DFT results

formula	symmetry	system	theory	remark	calculated smallest direct gap [eV]	experiment
CsCl-type cesium hydride	Pm-3m, #221	(110)-oriented surface, 15.8 Å film	DFT-HSE06	-	3.616	CsH (Fm-3m): band gap 4.4 eV (at zero pressure)
ordered LiBa$_{0.5}$Sr$_{0.5}$Sb	P-3m1, #164	(11-20)-oriented surface, 4.8 Å film	DFT-HSE06	-	1.270	-
ordered Mg$_{0.4}$Cd$_{0.6}$S	I-4m2, #119	(100)-oriented surface, 4.1 Å film	DFT-HSE06	-	3.504	-
Rb3RhH6	Fm-3m	(110) surface, 6.1 Å film	DFT-HSE06	-	2.974	-
CdSn$_2$Te$_3$	I4/mmm, #139	(100)-oriented surface, 8.8 Å film	DFT-HSE06	-	0.693	-
ThSe$_2$Cl$_2$	C2/m, #12	-	MGGAC	-	1.915	-
hexagonal zinc indium sulfide	P6$_3$mc, #186	-	HSEsol	-	1.089	optical gap 2.44 eV (hexagonal, powder, hydrothermal flower-like particles about 1 um across, approximate value, UV-vis diffuse reflectance)
barium diselenite	C2/c, #15	free-standing 2D crystal, 1 layer	r2SCAN+D3(BJ)	-	3.751	-
ordered Hg$_{0.5}$Zn$_{0.5}$Se	I-42d, #122	-	HLE16	-	1.106	-
IrBiS	Pca2$_1$, #29	(100)-oriented surface, 9.2 Å film	HISS+SOC	-	0.652	-
Na$_4$CdAs$_2$	R-3m, #166	-	HISS	-	1.461	-
KGeF3	-	(100) film, about 14 Å thick (on the ordered crystal's own axes), with Rb for the outermost K	DFT-HSE06	-	4.511	-
strontium zinc oxide	Pnma, #62	(010)-oriented surface, 8.3 Å film	DFT-r2SCAN	-	2.014	SrZnO2 (Pnma): band gap 3.95 eV (nanostructure, optical absorption edge)
ordered Si$_{0.5}$Ge$_{0.5}$	P2$_1$/m, #11	(010)-oriented surface, 7.8 Å film, hydrogen-capped	DFT-r2SCAN	-	1.442	-
InBN2	I-42d	(110) surface, 9.5 Å film	LAK	-	1.628	-
scheelite lanthanum niobate	-	(101)-oriented surface, 4.9 Å film	DFT-PBEsol	-	4.354	bulk LaNbO4 (monoclinic fergusonite, C2/c): band gap 4.35 eV (powder, UV-vis diffuse reflectance)
BaIrGaO6	P312	(11-20) surface, 10.4 Å film	DFT (LDA)	doubtful: the gap is so narrow that the bands may be crossed or inverted	0.132	-
LuO$_2$	C2/m, #12	(010)-oriented surface, 3.6 Å film	DFT-HSE06	-	4.074	-
In4AlP4Sb	I-4m2	(100) surface, 4.2 Å film	MS0	-	1.179	-
MgTi$_3$O$_6$	-	(11-20) thin film, about 8 Å thick (on the ordered crystal's own axes), with N for the outermost O	HISS	-	2.698	-
CsSnSe3	P-1	(100) surface, 17.7 Å film	DFT-HSE06	-	2.127	-
Ba2SeTe	P4/mmm	(110) surface, 6.8 Å film	DFT-HSE06	-	2.777	-
TiRuCoAl	F-43m, #216	-	DFT-HSE06	-	0.799	-
strontium peroxide	Immm, #71	(110)-oriented surface, 9.1 Å film	DFT-HSE06	-	4.372	-
ordered In$_{0.6}$Ga$_{0.4}$As$_{0.4}$Sb$_{0.6}$	I-4m2, #119	(100)-oriented surface, 6.6 Å film	DFT-HSE06	-	0.580	-
Cd3ZnS3Se	Cm	(010) surface, 4.1 Å film	DFT-HSE06	-	3.407	-
ordered ZrS$_{0.5}$Se$_{1.5}$	Pmn2$_1$, #31	free-standing 2D crystal, 2 layers	HSEsol	-	1.180	-
ZrTi$_2$Sn$_2$Se$_{10}$	C2/m, #12	free-standing 2D crystal, 1 layer	DFT-r2SCAN	-	0.560	-
ordered Hg$_{0.75}$Zn$_{0.25}$Te	R3m, #160	(11-20)-oriented surface, 6.8 Å film	HISS	-	1.847	-
CsH$_2$N	-	(110) thin film, about 10 Å thick (on the ordered crystal's own axes)	DFT-HSE06	-	2.759	-
Cs2TlSb	Imm2	-	WC	doubtful: the gap is so narrow that the bands may be crossed or inverted	0.614	-
scheelite-type cesium pertechnetate	-	(100)-oriented surface, 9.0 Å film	DFT-HSE06	-	4.655	-